Crystal	Space group	System	Functional	Remark	Computed E_gap [eV]	measured
Zr₃Hf₅Si₈	Pmm2	external pressure of 2 GPa	DFT-PBE	-	0.00	-
Ta₂NbPO₁₀	Amm2	lattice fixed to that of Ta₂NbVO₁₀	DFT (LDA)	-	2.84	-
VWCrN₃	P3m1	-	DFT (LDA)	-	0.00	-
MgO	-	(111) in-plane biaxial strain of -1.2%	GW (G0W0 from PBE)	-	7.10	unstrained MgO (Fm-3m): band gap 7.7 eV (approximate)
SnGeTe2	R-3m	+3.6% biaxial strain in the (0001) plane	MS2	-	0.00	-
HfNiGe	F4̄3m	-	DFT-PBEsol	-	0.61	-
In3GaAs4	Amm2	-	SCAN	-	0.00	In0.75Ga0.25As (alloy, F-43m): band gap 0.57 eV (12 K, band-to-band photoluminescence peak)
In₄Te₂SeS	P3m1	-	DFT-HSE06	doubtful: the step to a band edge, which was taken from another method's bands, may not hold here	0.54	-
SiC	Cc	-	DFT (LDA)	-	0.00	SiC (α (hexagonal), P63mc): band gap 3.0 eV
KIn₂Cl₃	Immm	-	PBE0	-	3.34	-
MoSeO4	Cmmm	-	DFT-PBEsol	not the ground state	0.00	-
NiV₂O₆	-	atomically thin sheet, under an in-plane biaxial strain of +0.5%	PBEsol+U	-	2.26	-
Cd₂SnGeO₆	R3	external pressure of 4 GPa	DFT-PBE	-	0.87	-
Pb2Se2VO8Cl	P21	at 4 GPa	DFT (LDA)	-	1.01	Pb2Se2VO8Cl (monoclinic) at ambient pressure: band gap 2.41 eV
Cd₄Zn₂Se₃Te₃	Cm	-3.6% axial strain in the [010] direction	HSE06@PBE	-	1.00	-
rutile GeO2	P42/mnm	-	HSEsol	-	3.84	band gap 4.68 eV (rutile)